[GGA-PBEsol] bismuth manganese iron oxide (Bi2MnFeO6) (space group R3): net spin moment = 0.7 Bohr magnetons per atom
[GGA-PBEsol] scandium manganese bismuth oxide (Sc2MnBiO6) (space group R3): net spin moment = 0.4 Bohr magnetons per atom
[r2SCAN+rVV10] silver iron oxide (AgFeO2) (space group Cmcm), +2% uniaxial strain along [100]: net spin moment = 0.0 Bohr magnetons per atom
[HSE06 hybrid DFT] HfNbTi2O8 (space group Cmm2), +1.5% shear strain between [100] and [001]: net spin moment = 0.1 Bohr magnetons per atom
[GGA-PBE] La2MnNiO6 (space group Fm-3m): net spin moment = 0.5 Bohr magnetons per atom [experiment: La2MnNiO6 (P21/c): saturation moment per atom = 0.424 μB (polycrystal, magnetisation at 5 K and 5 T)]
[GGA-PBEsol] Ru2CoNi (space group P3m1): net spin moment = 0.5 Bohr magnetons per atom
[BLYP] palladium cobalt ruthenium germanide (PdCo2RuGe2) (space group P-6m2), at 20 GPa: net spin moment = 0.0 Bohr magnetons per atom
[r2SCAN meta-GGA] cobalt rhenium oxide (Co2Re2O7) (space group R-3m): net spin moment = 0.1 Bohr magnetons per atom